Simulation summary

Within HISS, Ti substituting for V (site 3 of 3) in Ba2V3O9 (space group P21) (1 in 6) is found to have a calculated max. energy gap near EF of 4.654 eV, a calculated energy separation between the highest filled and lowest empty states of 4.654 eV, a net spin magnetization integrated over the cell of 1 μB and a maximum local spin moment of 0.795 μB. Within HSE, Te_Ga in α-AgGaO2 (space group No. 166) (1 in 13) is found to have a calculated max. energy gap near EF of 1.595 eV and a calculated energy separation between the highest filled and lowest empty states of 0.000 eV. Measurements on undoped AgGaO2 (3-layer polytype, R-3m) find a band gap of 2.5 eV (powder, diffuse reflectance). Ag substituting for Si in chalcopyrite MgSiAs2 (space group I-42d) (1 in 16) was studied in HSE, where its calculated max. energy gap near EF equals 0.957 eV, its calculated energy separation between the highest filled and lowest empty states equals 0.494 eV, its net spin magnetization integrated over the cell equals 3 μB and its maximum local spin moment equals 0.245 μB. Experimentally, undoped MgSiAs2 (I-42d) has a band gap of 1.83 eV. Within r²SCAN, neutral Li_i in SrMoF6 (space group No. 149) (24-atom cell) is found to have a calculated max. energy gap near EF of 3.944 eV and a calculated energy separation between the highest filled and lowest empty states of 0.000 eV. Within HSE, Cu2Al2SeTe3 (space group No. 5) is found to have a calculated max. energy gap near EF of 2.053 eV and a calculated energy separation between the highest filled and lowest empty states of 2.053 eV. Se_Cl in Cs2AgAuCl2Br4 (space group No. 139) (1 in 8) was studied in HSE (remark: doubtful: the run may have ended in a false, metastable or unconverged electronic or spin state), where its calculated max. energy gap near EF equals 0.212 eV, its calculated energy separation between the highest filled and lowest empty states equals 0.000 eV and its maximum local spin moment equals 0.752 μB. Within GGA-PBEsol, neutral Vac_O (site 2 of 3) in ordered Ge0.2Si0.8O2 (space group No. 22) (30-atom cell) is found to have a calculated max. energy gap near EF of 4.657 eV and a calculated energy separation between the highest filled and lowest empty states of 4.657 eV. Neutral Vac_K in KMgCl3 (space group No. 127) (40-atom cell) was studied in r2SCAN+rVV10, where its calculated max. energy gap near EF equals 5.563 eV and its calculated energy separation between the highest filled and lowest empty states equals 0.000 eV.